Benchmark for face-centered cubic Pt

Plasma energy. Calculations give 9.342 eV with SCAN+rVV10, 7.567 eV with r²SCAN+SOC, 8.491 eV with revPBE, 9.019 eV with LDA, 7.6 eV with PBEsol+SOC, 8.485 eV with PBE, 8.449 eV with RPBE, 8.766 eV with rSCAN, 8.742 eV with vdW-DF3-opt1, 8.882 eV with PBEsol, 8.655 eV with rev-vdW-DF2, 8.85 eV with r2SCAN, 8.804 eV with OFR2 and 8.761 eV with WC. In the lab it is 5.1 eV, 5.15 eV (fcc, optical) and 6.6 eV (300 K, infrared Drude fit).

Resistivity at 300 K. Calculations give 8.256 μΩ cm with PBEsol, 9.6 μΩ cm with PBEsol+SOC and 10.45 μΩ cm with r2SCAN. In the lab it is 10 μΩ cm (bulk).

Superconducting temperature. Calculations give 0.53 K with PBEsol+SOC, 1.7 K with isotropic Eliashberg theory in r²SCAN, 1.9 K with r²SCAN, by McMillan's formula, 2.1 K with anisotropic Eliashberg theory in r²SCAN, 0.6 K with PBEsol+SOC, by McMillan's formula, 1.9 K with r²SCAN, by Allen and Dynes formula, 0.7 K with isotropic Eliashberg theory in PBEsol, 1.7 K with r2SCAN, 0.61 K with PBEsol+SOC, by Allen and Dynes formula and 1 K with anisotropic Eliashberg theory in PBEsol. Experiment gives 0.0019 K (only powdered Pt superconducts).

C44. Calculations give 77.6 GPa with revTPSS, 36.87 GPa with SCAN, 65.08 GPa with r²SCAN+rVV10, 62.13 GPa with optB88-vdW, 86.42 GPa with LDA, 59.52 GPa with r2SCAN, 64.1 GPa with vdW-DF3-opt2, 78.45 GPa with PBEsol, 82.7 GPa with revPBE+D3, 54.09 GPa with PET-OMAD-S (machine-learned potential), 77.66 GPa with SevenNet-l3i5 (machine-learned potential), 68.88 GPa with MS2, 56 GPa with BEEF-vdW and 65.51 GPa with PBE. In the lab it is 76.5 GPa (fcc) and 76 GPa (fcc).

Debye temperature. Calculations give 214.3 K with r2SCAN, 245.5 K with LDA, 229 K with vdW-DF-cx, 223.1 K with SevenNet-l3i5 (machine-learned potential), 220.2 K with PBE, 165.3 K with LAK, 239.4 K with PBEsol, 207.9 K with MACE-MPA-0 (machine-learned potential), 169.2 K with BLYP, 244 K with revPBE+D3, 218 K with OFR2, 226 K with MS2, 203 K with optB88-vdW and 156.1 K with CHGNet 0.3.0 (machine-learned potential). Experiment gives 229 K and 240 K (calorimetric, low-temperature limit).

Mean speed of sound. Calculations give 1.74 km/s with r2SCAN. Experiment gives 1.933 km/s (Debye average of CRC Handbook measured speeds).